First-principles data

With DFT (PBEsol), we obtain for ordered Ba₀.₅Sr₀.₅TiO₃ in Cm (under uniaxial strain of -1.5% in the [010] direction) an energy difference ΔE with respect to the unstrained lattice of 2.089 meV atom⁻¹ and a uniaxial stress (tension positive) of -3.548 GPa.
Calculations on dicadmium stannate in Fd3̄m with DFT (PBE) yield a relative total energy (Imma phase taken as zero) of 98.43 meV atom⁻¹.
Calculations on AuCuSn₂ in C2/m with PET-OMAD-S (machine-learned potential) yield an isotropic shear modulus μ (Hill approximation) of 27.72 GPa, an E_Hill of 74.97 GPa, a Poisson's ratio νH in the Hill approximation of 0.353, a speed of sound (longitudinal, polycrystalline) of 3.463 km s⁻¹, a transverse wave speed cT in a polycrystalline solid of 1.653 km s⁻¹ and an elastic-constant Debye temperature TD of 202.6 K.
Calculations on ordered AlP₀.₅As₀.₅ in R3m with DFT (PBE) yield a transverse wave speed cT in a polycrystalline solid of 3.801 km s⁻¹ and an elastic-constant Debye temperature TD of 447.7 K.
With DFT (PBE), we obtain for ordered Hf₀.₅Ti₀.₅Si in P2₁/m an average DOS within approximately ±0.2 eV of the Fermi level of 0.283 states/eV per atom.
In experiments on unstrained CsYHgSe3 (Cmcm), the band gap is 2.54 eV (single crystal, (001) face, single-crystal optical absorption). With TASK, we obtain for CsYHgSe₃ in Cmcm (biaxial ε∥ = +2%, (001) plane) a calculated energy gap of 2.56 eV.
With MACE-MPA-0 (machine-learned potential), we obtain for ZrNbCSi in R3m a mean atomic volume of 15.3 Å³/atom.
Calculations on α-CsPbI3 in Pm-3m with DFT (PBE) yield a calculated Eg^dir of 1.438 eV.